Computed values

Calculations on the tetragonal Fe$_3$Al (100) surface (space group I4/mmm, #139) (thickness t = 6.0 Å) with r2SCAN yield a density of states within about 0.2 eV of the Fermi level of 0.693 states/eV per atom and a largest spin moment on one atom of 2.877 μB.
With PBEsol, we obtain for an arsenic substitutional on sulfur ($\mathrm{As_{S}}$) in orthorhombic KHS (space group Cmcm, #63) (substitution level 1/8) a calculated widest gap near the Fermi level of 1.924 eV and a calculated gap between filled and empty levels of 0.121 eV.
Calculations on the orthorhombic Zr$_3$TaN$_2$ (100) surface (space group Cmcm, #63) (thickness t = 11.4 Å) with HISS (remark: doubtful: it includes the strain energy of another functional's geometry) yield a surface energy of 2.5 J/m².
Calculations on an indium substitutional on germanium ($\mathrm{In_{Ge}}$) in tetragonal BaMgAgGe$_2$ (space group I$\bar{4}$m2, #119) (substitution level 1/18) with vdW-DF-cx (remark: doubtful: it includes the strain energy of another functional's geometry) yield a substitution energy of 0.5 eV.
With r2SCAN, we obtain for the rhombohedral Cs$_3$K$_2$AuAs$_2$ (11$\bar{2}$0) surface (space group R$\bar{3}$m, #166) (thickness t = 8.9 Å) a mean distance to the nearest neighbour of 3.052 Å, a distance between the film's outermost nuclei of 6.709 Å and a shortest distance between two atoms of 2.508 Å.
Calculations on an aluminum substitutional on silicon ($\mathrm{Al_{Si}}$) (site 5 of 5) in monoclinic Ti$_3$Si$_5$C$_8$ (space group Cm, #8) (substitution level 1/10) with HSE06 (remark: doubtful: it includes the strain energy of another functional's geometry) yield a substitution energy of 1.9 eV.
With PBEsol, we obtain for hexagonal Sc$_6$IrTeSe (space group P$\bar{6}$2c, #190) a volume of 20 Å³ per atom.
With M08-SO, we obtain for the neutral zinc vacancy ($\mathrm{V_{Zn}}$) in orthorhombic RbAgZnS$_2$ (space group Cmme, #67) (supercell size: 40 atoms) (remark: doubtful: a hybrid seldom loses a moment, so this one has probably kept a false state from its start) a calculated widest gap near the Fermi level of 3.005 eV, a net spin moment of the cell of 0.000 μB and a largest spin moment on one atom of 0.000 μB. In the lab, undoped RbAgZnS2 (alloy, I4/mmm) shows a band gap of 2.05 eV (UV-vis diffuse reflectance).
With HSE06, we obtain for a neutral gallium antisite on the aluminum site ($\mathrm{Ga_{Al}}$) (site 3 of 3) in rhombohedral InGa$_3$Al$_3$N$_7$ (space group R3m, #160) (42 atoms per supercell, pure elements as reference) (remark: doubtful: it includes the strain energy of another functional's geometry) a defect formation energy of 1.8 eV.
With r²SCAN+D3(BJ)+SOC, we obtain for an arsenic substitutional on sulfur ($\mathrm{As_{S}}$) (site 4 of 4) in orthorhombic Ta$_2$NbWS$_8$ (space group Pmm2, #25) (substitution level 1/32) (remark: doubtful: it includes the strain energy of another functional's geometry) a substitution energy of 2.5 eV.
Calculations on a germanium substitutional on gallium ($\mathrm{Ge_{Ga}}$) (site 1 of 4) in rhombohedral Ga$_4$Al$_3$P$_3$As$_4$ (space group R3m, #160) (doped with 8.33% germanium) with AM05 yield a calculated widest gap near the Fermi level of 0.734 eV and a calculated gap between filled and empty levels of 0.000 eV.
Calculations on the trigonal CdZn$_2$STe$_2$ (11$\bar{2}$0) surface (space group P3m1, #156) (thickness t = 4.2 Å) with HSE06 yield a calculated smallest direct gap of 3.141 eV.